PBE0 run on Cd2ZnTe3 (Imm2), uniaxial strain ∥ [001]: +0.75% finished: computed E_g = 2.34 eV
PET-OMat-S (machine-learned potential) run on Fe5Mn3Pt2 (R-3m) finished: V/N = 12.2 Å³/atom
PBEsol run on MgZnO2 (C2/m), uniaxial strain ∥ [001]: -1% finished: longest Zn bond length in the first coordination shell = 2.140 Å, average transverse strain = 0.270 %
r²SCAN+D3(BJ)-ATM run on Ca3Ag3AsP2 (P-62m), P-62m order with 44% unlike pairs finished: ΔH_f = -0.90 eV/atom
PBEsol run on Zn2PBr, sheet finished: a-axis lattice constant = 3.959 Å, ⟨d_NN⟩ = 2.354 Å, height difference Δz between the highest and lowest atoms = 3.625 Å, shortest center-to-vertex distance in the P coordination polyhedron = 2.249 Å, longest P bond length in the first coordination shell = 2.287 Å
revPBE run on KAgH2O2 (Pm) finished: computed direct gap E_g,dir = 1.264 eV
MS2 run on ZrHfCN (R3m) finished: electronic density of states near the Fermi level (within about 0.2 eV) = 0.228 states/eV per atom, mean Fermi speed = 8.801 10⁵ m/s
PET-MAD-S 1.6 (machine-learned potential) run on wurtzite gallium antimonide, at 3 GPa finished: V/N = 27.4 Å³/atom
PBE run on PrPd2Sb2 (I4/mmm) finished: computed E_g = 0.00 eV
r²SCAN+rVV10 run on ZrGeTe (P4/nmm), [001] axis strained by +2.4%, remaining dimensions unchanged (remark: without LO-TO splitting) finished: highest optical phonon frequency at Γ = 232 cm-1
PBEsol run on RhCo2 (C2/m), -3% uniaxial strain along [010] finished: magnetic moment = 1.21 μB per atom
EAM (force field) run on hcp Co (P63/mmc) finished: single-crystal elastic constant C44 = 92.73 GPa [expt.: C44 = 75.3 GPa (hcp, single crystal, 298 K)]
r²SCAN run on Hf2ZrTiO8 (C222), (001) plane strained biaxially by +1.5%, remaining dimensions unchanged finished: lowest zone-center optical phonon frequency (negative if imaginary) = 108.2 cm-1
PET-OMAD-S (machine-learned potential) run on WSnS4 (P-3m1) (remark: doubtful: it includes the strain energy of another functional's geometry) finished: ΔH_f = -0.43 eV/atom
PBE+D3(BJ) run on HfSn3Te8 (P2/m) finished: average distance from the Te site to its 3 nearest neighbors = 2.966 Å
PET-OMat-S (machine-learned potential) run on HfTa2Nb2N5 (I4/mmm), I4mm ordering, 0% unlike pairs finished: V/N = 11.1 Å³/atom
PBEsol run on Ta3NbS10 (Pmm2) finished: V/N = 24.0 Å³/atom
PBEsol run on MgCdCr4Se8 (F-43m), collinear AFM, moments changing sign from one (001) plane to the next finished: magnetic moment = 0.00 μB per atom
r²SCAN+rVV10 run on brucite-type H2NiO2 (remark: without LO-TO splitting) finished: highest optical phonon frequency at Γ = 3752 cm-1 [expt.: highest zone-centre phonon = 3639 cm⁻¹ (powder, 295 K, infrared absorption)]
PBEsol run on Al4As3Sb (Cm), (010) plane strained biaxially by +4.5% finished: computed direct gap E_g,dir = 0.274 eV
PBEsol run on HfSnGeSiO8 (Pmmm) finished: ΔH_f = -2.26 eV/atom
PBEsol run on tantala (Cm), uniaxial strain ∥ [001]: +1.5% finished: m_e* = 2.29 m_0
PET-MAD-S 1.6 (machine-learned potential) run on Au2In (Amm2), (001) plane strained biaxially by +1.5% finished: energy difference ΔE with respect to the unstrained lattice = 1.089 meV per atom, average in-plane stress (tensile positive) = 0.572 GPa
vdW-DF-C09 run on Sc2Ge2Te5 (P-3m1), uniaxial strain ∥ [0001]: -2.4% finished: computed direct gap E_g,dir = 0.635 eV
r²SCAN+D3(BJ) run on Se5S (P1), uniaxial strain ∥ [001]: -1% finished: b-axis lattice constant = 6.515 Å, lattice parameter c = 6.495 Å, crystal density = 4.430 g/cm3, ⟨d_NN⟩ = 2.302 Å, shortest center-to-vertex distance in the S coordination polyhedron = 2.228 Å, longest S bond length in the first coordination shell = 2.233 Å
PBE+D3(BJ)-ATM run on titanium orthosilicate (P21/c) finished: V/N = 9.1 Å³/atom
r²SCAN run on TiMo2N3 (P63/mmc) finished: electronic density of states near the Fermi level (within about 0.4 eV) = 0.358 states/eV per atom, ΔE relative to the P-3m1 configuration = -2.316 meV per atom
PET-OMat-S (machine-learned potential) run on Hf4TiGeSi2O16 (P-4m2) finished: bulk modulus K = 208 GPa
r²SCAN run on rock-salt calcium selenide, +1.12% shear, axes [001] and [110] finished: energy difference ΔE with respect to the unstrained lattice = 0.281 meV per atom, τ_shear = 0.333 GPa
MACE-MPA-0 (machine-learned potential) run on GeBi2S2Te2 (Cm) (remark: without LO-TO splitting) finished: highest optical phonon frequency at Γ = 267 cm-1
PBEsol run on Tl3AsSe2S (Cm), at 8 GPa finished: V/N = 22.6 Å³/atom
rigid-ion Morse (force field) run on GeSiO4 (Cmmm) finished: V/N = 8.9 Å³/atom